Simulation summary

S (Cmcm) by rev-vdW-DF2 -> atomic volume 23.6 Å^3/atom [expt.: S (Fddd): volume = 25.78 Å³/atom (diffraction)]
ordered TiPtNiIn₀.₅Al₀.₅ (P4̄m2), +1% uniaxial strain along [001] by HSE -> calculated electronic band gap 0.00 eV
MgCd3SeTe3 (Pmm2), +2% uniaxial strain along [010] by r²SCAN -> atomic volume 33.2 Å^3/atom
Co₂AlGe₂ (P3̄m1) by r²SCAN -> ρ_0λ along c 21.54 10⁻¹⁶ Ω m²
AgCu2PS4 (I-42m) by B1WC -> calculated direct band gap 2.520 eV
ScZn₂Si (P4/mmm) by DFT-LDA -> formation energy -0.45 eV/atom
ordered Ga₀.₅Al₀.₅As (P3m1), +0.5% biaxial strain in the (0001) plane by SCAN -> calculated electronic band gap 1.01 eV
MnNi₃S₄ (P4̄3m), -2.25% biaxial strain in the (110) plane, other dimensions held by v2-sregTM -> D(E) averaged from about 0.2 eV below to about 0.2 eV above E_F 0.585 states/eV per atom
Cu₂HgSnTe₃Se (Cm) by optPBE-vdW -> formation energy -0.15 eV/atom
TiPd₃Zn₂ (P4/mmm) by r²SCAN -> formation energy -0.60 eV/atom
zinc-blende cobalt mononitride, at 12 GPa by AM05 -> D(E) averaged from about 0.2 eV below to about 0.2 eV above E_F 0.673 states/eV per atom, average band velocity magnitude at E_F 5.235 10⁵ m/s
ordered Sr₀.₅Ca₀.₅LaPd₂As₂ (C2/m) by AM05 -> D(E) averaged from about 0.4 eV below to about 0.4 eV above E_F 0.379 states/eV per atom
MgHg₃RhNi (C2/m), at 8 GPa by GGA-PBEsol -> atomic volume 18.3 Å^3/atom
Ti₄NiAg (Cmmm) by GGA-PBEsol (remark: without LO-TO splitting) -> highest optical phonon frequency at Γ 310 1/cm
Mg₄RhAg (P4/mmm), at 4.5 GPa by HSE (remark: without LO-TO splitting) -> highest optical phonon frequency at Γ 361 1/cm
TaVGe (P4/nmm) by HSE12s -> D(E) averaged from about 0.2 eV below to about 0.2 eV above E_F 0.429 states/eV per atom
Cs₂Al₂P₂S (C2/m), -2% biaxial strain in the (001) plane by PET-OMat-S (machine-learned potential) -> frequency of the lowest Γ-point optical mode (negative values denote imaginary frequencies) 41.33 1/cm
Au₂B (Pnnm) by BLYP -> D(E) averaged from about 0.4 eV below to about 0.4 eV above E_F 0.323 states/eV per atom
CuAl2AsS2 (I-4m2), on the lattice of CuAl2AsSe2 by GGA-PBEsol -> frequency of the lowest Γ-point optical mode (negative values denote imaginary frequencies) 71.19 1/cm
CsInRuH₆ (P312) by GGA-PBEsol -> elastic stiffness constant C11 87.87 GPa, elastic stiffness constant C12 47.42 GPa, elastic stiffness constant C13 10.08 GPa, elastic stiffness constant C33 59.48 GPa, elastic stiffness constant C44 -3.44 GPa
Zn₃Se₂Te (P3m1) by Stillinger-Weber (force field) -> atomic volume 24.7 Å^3/atom
ZnSc₂Zr (P4/mmm) by SOGGA -> atomic volume 20.3 Å^3/atom
AuAg₄In (Pm) by r²SCAN -> atomic volume 18.1 Å^3/atom
Sr₃PBr₃ (Pm3̄m) by GGA-PBEsol -> static dielectric constant κ 11.2
Li₃Zr₃PdPt₂Ga₃ (Imm2) by MS-B86bl -> formation energy -0.83 eV/atom
CuNCO (Cmcm) by rev-vdW-DF2 -> atomic volume 13.2 Å^3/atom
Hf2TiC3 (I4/mmm) by HSE -> formation energy -0.98 eV/atom
rock-salt lanthanum monoselenide (Fm3̄m) by GGA-PBEsol -> unit cell dimension a 6.019 angstrom, volumetric mass density 6.636 g/cc, mean nearest-neighbour distance 3.010 angstrom, mean interatomic distance between selenium and its 6 nearest neighbouring atoms 3.010 angstrom [expt.: a = 6.066 Å (NaCl type)]
ordered CdSe₀.₅S₀.₅ (P3m1) by HISS -> calculated electronic band gap 2.15 eV
SrCF (C2/m) by SevenNet-0+D3(BJ) (machine-learned potential) -> atomic volume 17.9 Å^3/atom
SrLaZn3In (P3m1) by r²SCAN -> D(E) averaged from about 0.2 eV below to about 0.2 eV above E_F 0.618 states/eV per atom, polycrystalline shear modulus in the Voigt-Reuss-Hill approximation 24.96 GPa, VRH Young's modulus 63.20 GPa, elastic stiffness constant C11 98.28 GPa, elastic stiffness constant C12 27.18 GPa, elastic stiffness constant C13 27.91 GPa
In2GaAl3P6 (P3m1) by GGA-PBEsol -> formation energy -0.39 eV/atom